DFT results

| compound | symmetry | case | functional | remark | result | observed |
|---|---|---|---|---|---|---|
| Mn<sub>2</sub>NiPdAl<sub>4</sub> | Pmmm, no. 47 | superlattice, 1/1 stacking | BEEF-vdW | - | volume 13 Å³ per atom | - |
| FeN<sub>2</sub> (iron pernitride) | Pnnm, no. 58 | - | DFT-r2SCAN | - | density of states within about 0.4 eV of the Fermi level 0.748 states/eV per atom | - |
| cubic perovskite barium lead oxide | - | - | DFT-PBEsol | - | volume 16 Å³ per atom | BaPbO3 (C2/m): volume = 15.47 Å³/atom (diffraction) |
| TiCoB3 | Cmcm | - | DFT (LDA) | - | density of states within about 0.4 eV of the Fermi level 0.307 states/eV per atom | - |
| A15 Mo3Si | Pm-3n | - | r²SCAN+D3(BJ)-ATM+SOC | - | volume 14 Å³ per atom | volume = 14.61 Å³/atom (diffraction) |
| CdPbAsP | P-4, no. 81 | superlattice, 2/2 stacking | DFT-r2SCAN | - | formation energy 0.0 eV per atom | - |
| CrMoB | P4/mbm, no. 127 | superlattice, 1/1 stacking | DFT-PBEsol | - | elastic Debye temperature 691.9 K | - |
| AuAl | P2<sub>1</sub>/m, no. 11 | - | r²SCAN-L | doubtful: it includes the strain energy of another functional's geometry | formation energy -0.3 eV per atom | AuAl (phase not stated): formation enthalpy = -18.5 kcal/mol (298 K) |
| ordered Hf<sub>0.5</sub>Ti<sub>0.5</sub>Se<sub>0.5</sub>Te<sub>1.5</sub> | Pm, no. 6 | - | HSE06+D3(BJ) | - | density of states within about 0.4 eV of the Fermi level 0.222 states/eV per atom | - |
| Fe2CoNi2Ir7 | Cmmm | 1 + 1 superlattice | DFT-PBEsol | - | density of states within about 0.4 eV of the Fermi level 1.163 states/eV per atom; spin polarisation near the Fermi level 3.24 %; largest spin moment on one atom 2.379 μB | - |
| Sc<sub>4</sub>As<sub>2</sub>BiSb | R-3m, no. 166 | superlattice, 1/1 stacking | r²SCAN+rVV10 | doubtful: it includes the strain energy of another functional's geometry | formation energy -1.3 eV per atom | - |
| NbNiPt | Pmmm | 1 + 1 superlattice | WC | - | density of states within about 0.4 eV of the Fermi level 0.711 states/eV per atom | - |
| PtRhIn<sub>4</sub> | P4/mmm, no. 123 | superlattice, 1/1 stacking | PBEsol+DMFT | - | calculated band gap 0.0 eV | - |
| CaPbTl<sub>2</sub>Se<sub>2</sub>Br<sub>2</sub> | R3m, no. 160 | superlattice, 1/1 stacking | DFT (LDA) | - | mean electron effective mass 0.52 electron masses | - |
| Rb<sub>2</sub>MnBr<sub>2</sub>Cl<sub>2</sub> | Cmm2, no. 35 | superlattice, 2/2 stacking | DFT-r2SCAN | not the ground state | shear modulus (Hill average) 8.88 GPa; Young's modulus (Hill average) 23.28 GPa; largest spin moment on one atom 4.575 μB; orbital moment of the most magnetic element 0.002 μB; Poisson's ratio (Hill average) 0.310; longitudinal speed of sound in a polycrystal 3.096 km/s | - |
| ZrNiAuAl | P-3m1, no. 164 | - | r²SCAN-L | doubtful: it includes the strain energy of another functional's geometry | formation energy -0.6 eV per atom | - |
| SrAg2Al | Cmcm | - | WC | - | calculated band gap 0.0 eV | - |
| Ti<sub>2</sub>In<sub>2</sub>N | R-3m, no. 166 | - | PET-OMat-S (machine-learned potential) | - | bulk modulus 101 GPa | - |
| InGaSe<sub>3</sub> | R3m, no. 160 | - | SevenNet-l3i5+D3(BJ) (machine-learned potential) | - | volume 25 Å³ per atom | - |
| MnCo<sub>2</sub> | Fd-3m, no. 227 | - | MACE-MPA-0 (machine-learned potential) | - | shear modulus (Hill average) 72.08 GPa; Young's modulus (Hill average) 188.2 GPa; elastic constant C11 249.4 GPa; elastic constant C12 117.7 GPa; elastic constant C44 76.56 GPa; highest zone-centre vibration of the computed cell 321.1 cm⁻¹ | - |
| In<sub>4</sub>HgSeTeS | P2/m, no. 10 | superlattice, 1/1 stacking | DFT-r2SCAN | - | volume 26 Å³ per atom | - |
| LaV<sub>2</sub>Si<sub>2</sub>C | P4/mmm, no. 123 | - | DFT-PBEsol | - | density of states within about 0.4 eV of the Fermi level 0.646 states/eV per atom | - |
| Ti<sub>2</sub>AgAu | P2/m, no. 10 | superlattice, 4/4 stacking | v2-sregTM | - | density of states within about 0.4 eV of the Fermi level 0.882 states/eV per atom; spin polarisation near the Fermi level 18.40 %; largest spin moment on one atom 0.850 μB | - |
| ordered Ru<sub>2</sub>Si<sub>0.5</sub>Ge<sub>0.5</sub> | Pmc2<sub>1</sub>, no. 26 | superlattice, 1/1 stacking | DFT-PBEsol | - | density of states within about 0.4 eV of the Fermi level 0.836 states/eV per atom; shear modulus (Hill average) 107.0 GPa; Young's modulus (Hill average) 283.9 GPa; highest zone-centre vibration of the computed cell 375.5 cm⁻¹; Poisson's ratio (Hill average) 0.327; longitudinal speed of sound in a polycrystal 6.271 km/s | - |
| ordered Sn<sub>0.5</sub>Ge<sub>0.5</sub>Se<sub>2</sub> | I-4, no. 82 | superlattice, 3/3 stacking | DFT-r2SCAN | - | formation energy -0.3 eV per atom | - |
| PtMn<sub>2</sub>Ni<sub>2</sub> | P4/m, no. 83 | superlattice, 1/1 stacking | DFT-r2SCAN | - | reflectance at 589 nm 53.68 %; extinction coefficient at 589 nm 3.151; refractive index at 193 nm 1.213; extinction coefficient at 193 nm 1.848 | - |
| HgInGaS<sub>4</sub> | P2, no. 3 | superlattice, 2/2 stacking | LAK | - | calculated band gap 2.1 eV | HgInGaS4 (hexagonal): band gap = 2.3 eV |
| TiCoNiAl<sub>2</sub> | Pc, no. 7 | superlattice, 2/2 stacking | EAM (force field) | doubtful: it relaxed to a cell whose proportions differ from the given one's by over 8% | volume 15 Å³ per atom | - |
| Pd<sub>2</sub>AlCu | Pmma, no. 51 | superlattice, 4/4 stacking | DFT-HSE06 | - | formation energy -0.7 eV per atom | - |
| ordered KAl<sub>0.5</sub>In<sub>0.5</sub>Sb | P2/m, no. 10 | superlattice, 2/2 stacking | PET-OMAD-S (machine-learned potential) | - | volume 34 Å³ per atom | - |
| ordered ScMnSi<sub>0.75</sub>Ge<sub>0.25</sub> | Pm, no. 6 | - | BEEF-vdW | doubtful: it includes the strain energy of another functional's geometry | formation energy -0.6 eV per atom | - |
| NbPtSe3Te | P3m1 | - | WC | - | density of states within about 0.4 eV of the Fermi level 0.380 states/eV per atom | - |